DFT results

[r2SCAN meta-GGA] tetragonal SrHfO3 (I4/mcm), +1% biaxial strain in the (001) plane: unit cell dimension a = 5.800 Å, cell length c = 8.254 Å, density ρ = 7.513 g/cc, mean NN distance = 2.189 Å, shortest Hf–neighbor distance in the first coordination shell = 2.063 Å, longest Hf–X distance (X = first-shell neighbor) = 2.093 Å; vs measured: unstrained SrHfO3 (perovskite): density 7.74 g/cm³ (from unit-cell volume)
[GGA-PBEsol] Au3Zn (P4/mmm): bulk modulus = 160 GPa
[r2SCAN meta-GGA] HfTaTi4 (C2/m): calculated band gap = 0.00 eV
[r2SCAN meta-GGA] cubic gallium(III) antimonide, +3% biaxial strain in the (110) plane (remark: without LO-TO splitting): highest optical phonon frequency at Γ = 215 cm⁻¹; vs measured: unstrained GaSb (zinc blende, F-43m): highest zone-centre phonon 225.6 cm⁻¹ (Raman scattering)
[r2SCAN meta-GGA] IMgRbTe (P3m1): E_form = -1.36 eV atom⁻¹
[GGA-PBEsol] aluminium nitride (P4_2/mnm), +1.5% uniaxial strain along [110]: E_strain = 2.168 meV atom⁻¹, uniaxial normal stress (compression negative) = 4.317 GPa
[PET-OMat-S (machine-learned potential)] indium(II) oxide (I4/mmm), at 2 GPa: cell volume per atom = 18.5 Å^3/atom
[BEEF-vdW] PbCdSn2Te4 (P2/m), -1.6% uniaxial strain along [001]: E_strain = 1.187 meV atom⁻¹, uniaxial normal stress (compression negative) = -0.652 GPa
[r2SCAN meta-GGA] CuTa2 (P2_1/m): average Ta-site bond length (14 nearest neighbors) = 2.958 Å
[r2SCAN meta-GGA] La2MgY (Pmmm): cell volume per atom = 33.3 Å^3/atom
[PET-MAD-S 1.6 (machine-learned potential)] Cu3Ir2Mo3 (Amm2): modulus of rigidity (Hill average) = 45.94 GPa, Hill-averaged Young's modulus = 128.2 GPa, Poisson's ratio (Hill) = 0.395, longitudinal acoustic velocity (polycrystalline average) = 4.545 km s⁻¹, transverse elastic wave velocity in the polycrystal = 1.894 km s⁻¹, Debye temperature (elastic) = 264.8 K
[optB86b-vdW] AgAs2AuBa2 (Amm2): D(E) averaged from about 0.4 eV below to about 0.4 eV above E_F = 0.119 states/eV per atom
[HSE12s] BaIr2B2 (Fddd): calculated band gap = 0.00 eV
[SCAN+rVV10] CaZn2PCl3 (Pm), on the lattice of CaZn2PBr3: calculated direct gap E_g,dir = 2.458 eV
[vdW-DF-cx] CaMgVI6 (P312), -1% biaxial strain in the (0001) plane: largest on-site spin moment = 2.780 μB
[WC] Bi2S2Se (Immm): E_form = -0.34 eV atom⁻¹
[DFT-LDA] CdHg2ZnS4 (Cm): calculated band gap = 0.21 eV
[r2SCAN meta-GGA] FeB4 (Pnnm): bulk modulus = 287 GPa; vs measured: bulk modulus 252 GPa (orthorhombic Pnnm, 300 K, single crystal X-ray diffraction in diamond anvil cell)
[HSE06 hybrid DFT] V2N (Pnnm): D(E) averaged from about 0.2 eV below to about 0.2 eV above E_F = 0.443 states/eV per atom, modulus of rigidity (Hill average) = 157.1 GPa, Hill-averaged Young's modulus = 400.8 GPa, Poisson's ratio (Hill) = 0.276, longitudinal acoustic velocity (polycrystalline average) = 8.920 km s⁻¹, transverse elastic wave velocity in the polycrystal = 4.963 km s⁻¹
[GGA-PBEsol] Al2As4In5P3 (R3m) (remark: doubtful: the gap is so narrow that the bands may be inverted): directional harmonic mean hole mass ⟨1/m_h*⟩⁻¹ = 0.091 mₑ
[r2SCAN meta-GGA] MoSiW2 (Ama2), on the lattice of V2MoSi: D(E) averaged from about 0.2 eV below to about 0.2 eV above E_F = 0.375 states/eV per atom
[r2SCAN meta-GGA] cubic indium(III) nitride: isotropic average of the lattice thermal conductivity tensor at 300 K = 117.8 W m⁻¹ K⁻¹, mean κ_lat of the monoisotopic crystal at T = 300 K = 119.4 W m⁻¹ K⁻¹; vs measured: InN (P63mc): thermal conductivity 1.2 W/(cm K)
[HSE12] beta1-Mg3Nd (remark: doubtful: the run may have ended in a false, metastable or unconverged electronic or spin state): D(E) averaged from about 0.4 eV below to about 0.4 eV above E_F = 1.202 states/eV per atom, spin polarisation near the Fermi level = 50.00 %, largest on-site spin moment = 3.825 μB; vs measured: ordered moment 1.3 μB (DO3, for Nd, 2 K, neutron diffraction)
[GGA-PBEsol] Cd6S5Se (P-3m1): cell volume per atom = 20.1 Å^3/atom